First-principles data

Cu₅In in P6̄m2, No. 187 | optPBE-vdW | cell volume per atom: 14.4 Å3/atom
Ca₄MgS₅ in Immm, No. 71 | LDA | harmonic mean of the directional hole effective masses: 0.466 m_e
InTe in R3̄m, No. 166, (0001) in-plane biaxial strain of -2.4%, no out-of-plane cell relaxation | PBE0 | theoretical band-gap energy: 1.59 eV [experiment: unstrained InTe (tetragonal TlSe-type, I4/mcm): band gap = 0.4 eV (77 K, scanning tunnelling spectroscopy)]
WRu in Pmma | r²SCAN+D3(BJ) | cell volume per atom: 14.6 Å3/atom
InGa₂N₂As in P3m1, No. 156 | SevenNet-l3i5 (machine-learned potential) | elastic stiffness constant C44: 28.47 GPa | Voigt-Reuss-Hill Poisson ratio ν_VRH: 0.339 | Vickers hardness (empirical model): 4.967 GPa | polycrystalline longitudinal elastic wave velocity vl: 4.780 km/s | shear sound speed (polycrystalline): 2.361 km/s | elastic Debye temperature θD: 308.4 K
NbGa in Cmcm, No. 63 | r²SCAN | min. optical phonon freq. at Γ (imag. as negative): 97.09 cm-1
Be₂ZnCdTe₄ in Pm, No. 6 | GGA-PBEsol | elastic Debye temperature θD: 243.9 K
CdAlAsSe in R3m, No. 160, (0001) in-plane biaxial strain of -3%, no out-of-plane cell relaxation | B3PW91 | theoretical band-gap energy: 2.44 eV